When a sheet of In5GaTeSe5 is calculated with DFT-PBEsol (remark: doubtful), the E_vac − E_CBM is 4.30 eV.
We ran DFT-PBEsol on TaNb₃Cr₃ (P6mm) and found that its electronic DOS in a window of about ±0.4 eV centered on the Fermi energy is 0.971 states/eV per atom and its ΔH_mix relative to Ta₄Cr₃ (P6/mmm) and Nb₄Cr₃ (P6/mmm) is 2.563 meV/atom.
When La-site Ba in LaIrAl₆ (P4/mmm) (1/4 substitution) is calculated with optB88-vdW, the electronic DOS in a window of about ±0.4 eV centered on the Fermi energy is 0.337 states/eV per atom.
We ran DFT-r2SCAN on Sc substituting for Mo in A15 Mo3Sn (Pm-3n) (1 in 24) and found that its electronic DOS in a window of about ±0.4 eV centered on the Fermi energy is 0.535 states/eV per atom.
We ran DFT-PBEsol on In-site Sn in Pt₈In₂P (Cmmm) (1/6 substitution) and found that its substitutional energy is -0.10 eV.
As measured, undoped Mg2PN3 (Cmc21) has a band gap of 5.3 eV (powder, N K-edge X-ray emission and absorption spectroscopy). We ran DFT-PBEsol on P-site Co in wurtzite-derived Mg₂PN₃ (1/6 substitution) and found that its calculated max. energy gap near E_F is 1.962 eV and its calculated gap between the highest occupied and lowest unoccupied levels is 0.514 eV.
We ran DFT-PBEsol on MoCS (Cmc2₁) and found that its electronic DOS in a window of about ±0.4 eV centered on the Fermi energy is 0.222 states/eV per atom.
When a neutral vanadium-on-Pd antisite defect (site 1 of 4) in Hf₂VPd₉ (P4/mmm) (calculated in a cell of 24 atoms) is calculated with DFT-r2SCAN (remark: doubtful), the net spin magnetisation per cell is 7.834 Bohr magnetons.
We ran DFT-r2SCAN on the (010) surface of Ta2Rh3 (Fdd2) (13.1 Å film) and found that its electron work function is 4.46 eV.
We ran DFT-r2SCAN on a neutral Ga vacancy (site 2 of 3) in InGa₅P₄As₂ (C222) (24 atoms per supercell, pure elements as reference) and found that its E_form is 4.12 eV.
When the Zr₆PdIn (100) surface (I4/mmm) (film thickness 6.6 Å) is calculated with HSE12s (remark: doubtful: it includes the strain energy of another functional's geometry), the γ_surf is 1.65 J/m^2.
We ran DFT-PBEsol on Mn₃Fe₃Co (R3m) (remark: not the ground state) and found that its cell volume per atom is 10.1 Å3/atom.
When In₂GaS₄ (P2₁/m) is calculated with rev-vdW-DF2, the electronic DOS in a window of about ±0.4 eV centered on the Fermi energy is 0.211 states/eV per atom and the ΔH_mix relative to In₃S₄ (R3̄m) and Ga₃S₄ (R3̄m) is 13.08 meV/atom.
When a (100)-cut slab of Fe₄Pd₄Ni₅ (≈9-Å-thick layer with the outermost Fe substituted by Mn, indices in the ordered crystal's lattice basis) is calculated with DFT-r2SCAN, the electronic DOS in a window of about ±0.2 eV centered on the Fermi energy is 0.627 states/eV per atom, the spin polarisation near the Fermi level is -61.65 % and the largest single-site spin moment (m_max) is 4.162 Bohr magnetons.
When a neutral Sb vacancy (4-fold site) in MgLa₂Ni₄Sb₃ (P4̄m2) (calculated in a cell of 30 atoms) is calculated with r2SCAN+rVV10, the electronic DOS in a window of about ±0.4 eV centered on the Fermi energy is 0.694 states/eV per atom.
We ran DFT-r2SCAN on a neutral Mn interstitial in CsMnCrF6 (P312) (27-atom cell) and found that its maximum displacement of a host atom from its unrelaxed position is 0.746 Å.
When SrCd₂ (Imma) is calculated with MACE-MPA-0 (machine-learned potential), the enthalpy of formation is -0.35 eV/atom.
When Sc2In4Te5S3 (Pm) is calculated with r2SCAN+D3(BJ), the average distance between Te and its 3 nearest neighbours is 2.862 Å and the average distance between S and its 3 nearest neighbours is 2.605 Å.
We ran HISS on a sheet of FePd2O6 and found that its largest single-site spin moment (m_max) is 2.223 Bohr magnetons.
We ran rVV10 on a free-standing 2D crystal of Hf₂ZrS₂Se₄ (C2/m) (2-layer slab) and found that its directional harmonic mean hole mass ⟨1/m_h*⟩⁻¹ is 0.201 m₀.
When a (101) slab of Rb₂PdI₆ (rubidium hexaiodopalladate(IV)) (I4/m) (film thickness 6.3 Å) is calculated with LAK, the E_vac − E_CBM is 4.96 eV.
When Sc-site Hf in Mg₂ScBiO₆ (R3) (1/7 substitution) is calculated with DFT-HSE06, the calculated max. energy gap near E_F is 3.269 eV and the calculated gap between the highest occupied and lowest unoccupied levels is 0.000 eV.
We ran MACE-MPA-0 (machine-learned potential) on Ru-site Fe in Sc₃Ru₂Co (C2/m) (1/8 substitution) and found that its substitutional energy is 1.05 eV.
When Pt₂SnBi (Pmmn) is calculated with DFT-PBEsol, the enthalpy of formation is -0.43 eV/atom.